BaMg2Si2O7 [C2/c], -1% uniaxial deformation along [100] | DFT-r2SCAN | a-axis lattice constant 7.171 Å | b-axis lattice constant 12.69 Å | c 13.81 Å | crystal density 3.741 g/cm^3 | mean NN distance 1.771 Å | minimum first-shell coordination distance d_min of Mg 1.949 Å [lab value: BaMg2Si2O7 (C2/c): a = 7.246, b = 12.714, c = 13.748 Å (on the paper's own axes)]
Ta2Ru4CoNi [P4/mmm], -3% uniaxial deformation along [001] | DFT-r2SCAN | a-axis lattice constant 3.865 Å | c 7.307 Å | crystal density 13.44 g/cm^3 | mean NN distance 2.659 Å | minimum first-shell coordination distance d_min of Co 2.659 Å | largest Co–ligand distance in the first coordination shell 2.733 Å
Sn2Pt3S5Se5 [P3m1] | r2SCAN+D3(BJ) | a-axis lattice constant 3.675 Å | c 27.98 Å | crystal density 6.989 g/cm^3 | mean NN distance 2.517 Å | minimum first-shell coordination distance d_min of S 2.428 Å | largest S–ligand distance in the first coordination shell 2.583 Å
Hf2NbSnS8 [P2/m], +1% uniaxial deformation along [001] | r2SCAN+D3(BJ) | a-axis lattice constant 5.850 Å | b-axis lattice constant 3.555 Å | c 12.65 Å | crystal density 5.208 g/cm^3 | mean NN distance 2.508 Å | minimum first-shell coordination distance d_min of Nb 2.481 Å
Bi4As2Se3 [P-3m1] | HSE06+D3 | a-axis lattice constant 4.156 Å | c 16.75 Å | crystal density 8.099 g/cm^3 | mean NN distance 2.877 Å
AuTlBr4 [C2/m] | r2SCAN+rVV10 | a-axis lattice constant 7.741 Å | b-axis lattice constant 12.86 Å | c 4.169 Å | crystal density 6.130 g/cm^3 | mean NN distance 2.608 Å | lattice angle β of the conventional cell 109.8 deg
NbCd3 [Pm-3m] | DFT-r2SCAN | a-axis lattice constant 4.278 Å | crystal density 9.121 g/cm^3 | mean NN distance 3.025 Å [lab value: a = 4.215 Å (ordered Cu3Au type)]
WPtNi2Al4 [R3m] | DFT-r2SCAN | a-axis lattice constant 4.197 Å | c 20.92 Å | crystal density 9.434 g/cm^3 | mean NN distance 2.517 Å | minimum first-shell coordination distance d_min of W 2.595 Å | largest W–ligand distance in the first coordination shell 3.035 Å